HSE06 gives the (110) surface of PbSnO3 [C2/m] (12.7 Å thick) a calculated band gap E_g of 3.14 eV. When bulk PbSnO3 (Fd-3m) is measured, the band gap is 2.8 eV (powder, UV-vis diffuse reflectance).

r2SCAN gives Pt substituting for Ir (site 1 of 3) in MgSc6Ir5 [C2/m] (1 in 10) a substitutional energy of -0.38 eV.

r2SCAN gives Sn3Bi6SbAs2 [C2/m] a volume of 30.0 Å³/atom.

HSEsol predicts that substitutional calcium on the magnesium site in MgCo2P2 [I4/mmm] (1 of 5 replaced) has a N(E) within ~0.4 eV of E_F of 0.393 states/eV per atom.

HSE06 predicts that substitutional nickel on the niobium site in L10 NbIr (1 of 16 replaced) (remark: doubtful) has a substitutional energy of 0.19 eV.

r2SCAN gives substitutional lutetium on the lanthanum site in La2Zn3Ga4Sn [C222] (1 of 6 replaced) a N(E) within ~0.4 eV of E_F of 0.274 states/eV per atom.

SOGGA predicts that the (110) surface of ZnBr2 [I-42d] (10.2 Å film) (remark: doubtful: it includes the strain energy of another functional's geometry) has a surface energy per unit area of 0.23 J m-2.

PBEsol+DMFT gives substitutional chlorine on the fluorine site in TlMnAlF6 [P312] (1 of 18 replaced) a largest paramagnetic-state d-shell local moment at long times of 4.921 μ_B and a highest instantaneous on-site magnetic moment of the d electrons of 4.929 μ_B.

PBEsol predicts that substitutional sulfur on the selenium site (next to 1 Mg and 3 Sc) in MgYSc4Se8 [R3m] (1 of 16 replaced) has a substitutional energy of -0.39 eV.

MS2 gives a neutral magnesium antisite on the indium site in Mg7In2 [P-31m] (In-rich environment, 27 atoms per supercell) (remark: doubtful: it includes the strain energy of another functional's geometry) a defect formation energy of 0.19 eV.

SOGGA gives substitutional chlorine on the carbon site (site 3 of 4) in HfTa5C6 [P4/mmm] (1 of 24 replaced) a N(E) within ~0.4 eV of E_F of 0.291 states/eV per atom.

PBEsol gives the (010) surface of In3NP2 [Imm2] (11.9 Å thick) an electron affinity χ of 5.13 eV.